Computed values

SrAl4, (100) thin film, ~11 Å thick, outermost Al replaced by Ga by GGA-PBEsol → density of states N(E) averaged over approximately EF ± 0.2 eV 0.390 states/eV per atom
rhombohedral In3AlO6 (R3, #146) by GGA-PBEsol → polycrystalline shear modulus in the Voigt-Reuss-Hill approximation 76.84 GPa, E_Hill 201.5 GPa, C11 319.3 GPa, C12 155.6 GPa, C13 110.6 GPa, C33 240.2 GPa
cubic LiSc3 (Pm-3m, #221) by GGA-PBEsol (remark: doubtful) → density of states N(E) averaged over approximately EF ± 0.4 eV 1.849 states/eV per atom
monoclinic ZrSiO4 (C2, #5) by PET-OMat-S (machine-learned potential) → B0 58 GPa; vs experiment: ZrSiO4 (zircon, I41/amd): bulk modulus 224.9 GPa (single crystal, 300 K, single-crystal X-ray diffraction in diamond-anvil cell)
NiAg2Al5 (Pmm2), (110) surface, 7.0 Å film by GGA-PBEsol → work function Φ 4.4 eV
monoclinic Cd2V2O7 (C2/m, #12), F substituting for O (F(O)) (site 1 of 3), 1/21 substitution by r2SCAN+rVV10 → total spin moment ms of the cell 1 μB, maximum atom-resolved spin moment 0.340 μB
tetragonal BaSrTi2O6 (P4mm, #99), N substituting for O (N(O)) (site 4 of 4), x_N = 16.7% by r²SCAN → total spin moment ms of the cell 1 μB
RbLi2H3 (P-3m1), Cd substituting for Li, 1 in 8 by r²SCAN → substitution energy 2.1 eV